DFT results

rVV10 predicts that ordered Hf0.8Zr0.2S1.6Te0.4 in P3m1 has a calculated band gap of 0.00 eV.
HSE03 gives AgInOS in P2_1/c a calculated Eg^dir of 0.986 eV and a median photon energy hν for optical transitions of 5.416 eV.
r2SCAN meta-GGA predicts that LiCl (lithium chloride) in P6_3mc has a calculated band gap of 6.65 eV. As measured, LiCl (rock salt, Fm-3m) has a band gap of 9.4 eV (mostly low-temperature values).
MACE-MPA-0 (machine-learned potential) predicts that Ag5RhPt2 in P3m1 (remark: without LO-TO splitting) has a highest Γ-point phonon frequency of 157 cm^-1.
HSE06 hybrid DFT gives Hf5MnCo4 in P4/mmm a formation energy from the elements of -0.34 eV atom⁻¹.
DFT (PBEsol) predicts that LiScPdGe in P-43m (-1.5% biaxial strain in the (111) plane, other dimensions held) has a DOS near EF (about ±0.4 eV) of 0.457 states/eV per atom, a total energy per atom referenced to zero strain of 5.064 meV atom⁻¹ and a mean in-plane normal stress in the tension-positive convention of -3.390 GPa.
DFT (PBEsol) predicts that CoIn2 in Fddd (at 5 GPa) has an average volume per atom of 16.9 Å³/atom. Experimentally, CoIn2 (Fddd) at ambient pressure has a volume of 18.46 Å³/atom (diffraction).
PBEsol+DMFT predicts that In3Ag2Co2Sb3 in P3m1 has a max. long-lived d moment (PM state) of 0.184 μ_B, a largest instantaneous d-shell magnetic moment of 1.363 μ_B and a quasiparticle mass enhancement 1/Z of 1.232.
GW (G0W0@HSE06) predicts that Sr2MoO5 in I4mm has a calculated band gap of 5.49 eV.
DFT (PBEsol) gives Ti3VO8 in Immm an average volume per atom of 10.2 Å³/atom.
r2SCAN+rVV10 gives Hf3CrSe8 in P-3m1 a net spin moment of 0.22 μB/atom.
rVV10 predicts that C6F8O4 in P-1 (-1.5% uniaxial strain along [100]) (remark: doubtful) has an effective mass of electrons of 4.86 m_0.
SCAN gives CaTlInPbBr6 in R3 (remark: doubtful: it includes the strain energy of another functional's geometry) a formation energy from the elements of -1.41 eV atom⁻¹.
HSE06 hybrid DFT predicts that C10H8Br2F2N2Pd in P-1 (at 1 GPa) (remark: doubtful) has a mh* (harmonic average over directions) of 1.825 m_0.
DFT (PBEsol) gives Pd7AuIn4 in P-6m2 an average volume per atom of 16.6 Å³/atom.
r2SCAN meta-GGA gives K2NiF4-type calcium orthogermanate in I4/mmm (+1.5% biaxial strain in the (100) plane) a photon energy at which the absorption coefficient reaches 10 μm⁻¹ of 5.127 eV, an optical reflectivity at a wavelength of 589 nm of 10.36 %, a refractive index at 589 nm of 1.949, an optical constant k at λ = 589 nm of 0.000, a refractive index at 193 nm of 2.550 and an optical constant k at λ = 193 nm of 0.440.
HSE06 hybrid DFT predicts that Bi2GaS4Cl in C2/m (at 1.5 GPa) has an average volume per atom of 22.7 Å³/atom.
PBEsol+DMFT gives Rh2I5Br in Cm a calculated band gap of 1.27 eV.
MS-B86bl predicts that ordered TaAs0.5P0.5 in Imm2 (Imm2 order with 33% unlike pairs) (remark: doubtful: it includes the strain energy of another functional's geometry) has an energy measured from that of the Imm2 ordering with an unlike-pair fraction of 17% of -1.224 meV atom⁻¹.
DFT-LDA gives BeCu2GeS4 in I-4 a formation energy from the elements of -0.65 eV atom⁻¹.
r2SCAN meta-GGA predicts that MnPdNi in C2/m (at 5 GPa) has a net spin moment of 1.63 μB/atom.
HLE17 gives Ba4Au2BiP in Pmmm an effective mass of electrons of 0.21 m_0.
LAK predicts that BaMoSe3 in P63/mmc has a spin polarisation near the Fermi level of 71.39 % and a largest local spin magnetic moment μ_spin of 1.539 μ_B.
HSE06 hybrid DFT predicts that Sr2NbO4 in I4/mmm has a formation energy from the elements of -2.82 eV atom⁻¹.
r2SCAN meta-GGA predicts that quaternary Heusler MnFeCoGa (-0.75% biaxial strain in the (001) plane) has an average volume per atom of 12.3 Å³/atom.
DFT (PBEsol) predicts that CsMnC3N3 in Fm-3m (-0.75% uniaxial strain along [111]) has a unit cell dimension a of 9.961 Å, a density ρ of 3.575 g/cm^3, an average nearest-neighbor distance of 1.570 Å, a min. N–1NN distance of 1.186 Å, a largest N–ligand distance in the first coordination shell of 1.186 Å and an average lateral strain of 0.340 %.
DFT (PBEsol) gives TiSn2O6 in P-31m (P-31m order with 67% unlike pairs) a calculated band gap of 2.30 eV.
r2SCAN+rVV10 predicts that GeH3BrClF in Pnma has a mh* (harmonic average over directions) of 2.494 m_0.
PBEsol+SOC gives La2NiVO6 in R-3 (at 4.5 GPa) a net spin moment of 0.10 μB/atom.
PET-OMat-S (machine-learned potential) gives FeZnTi2O6 in R3 (remark: without LO-TO splitting) a highest Γ-point phonon frequency of 675 cm^-1.
DFT (PBEsol) gives Ge2Sn4Se5Te in P3m1 an average volume per atom of 25.4 Å³/atom.
r2SCAN+rVV10 predicts that CF3I in Cmce (at 1.5 GPa) has an effective mass of electrons of 6.02 m_0.